First-principles data

Calculations on YInCl6 (C2/m) with rev-vdW-DF2 yield a volume per atom of 28 Å^3/atom.

With PBEsol, we obtain for CdHgSe<sub>2</sub> (P4/mmm, #123) a volume per atom of 23 Å^3/atom.

With r2SCAN, we obtain for Zr3TiO8 (Cmmm) a volume per atom of 12 Å^3/atom.

Calculations on FeInPb (Ima2, #46) with MACE-MPA-0 (machine-learned potential) yield a volume per atom of 21 Å^3/atom.

Calculations on Ni<sub>5</sub>Si (P-62m, #189) with PBEsol yield a volume per atom of 10 Å^3/atom.

Calculations on PdAu<sub>3</sub>Sn<sub>6</sub> (P3m1, #156) ((0001)-plane biaxial strain: -1.6%) with PBEsol yield a volume per atom of 23 Å^3/atom.

With PET-MAD-S 1.6 (machine-learned potential), we obtain for body-centered cubic Pd a volume per atom of 15 Å^3/atom. As measured, Pd (Fm-3m) has a volume of 14.71 Å³/atom (diffraction).

Calculations on Si<sub>2</sub>S<sub>3</sub>Se (P-1, #2) (P-1 ordering, 0% unlike pairs) with rev-vdW-DF2 yield a volume per atom of 25 Å^3/atom.

Calculations on MnPtPdAl (F-43m, #216) (at 4 GPa) with PBEsol yield a volume per atom of 14 Å^3/atom.

With EAM (force field), we obtain for Pd<sub>2</sub>PtNi<sub>5</sub> (Cmmm, #65) a volume per atom of 12 Å^3/atom.

Calculations on Fe3Co4Ga (P4/mmm) with PBEsol yield a volume per atom of 11 Å^3/atom.

Calculations on In<sub>3</sub>AlAs<sub>2</sub>Sb<sub>2</sub> (Pmm2, #25) with r2SCAN yield a volume per atom of 30 Å^3/atom.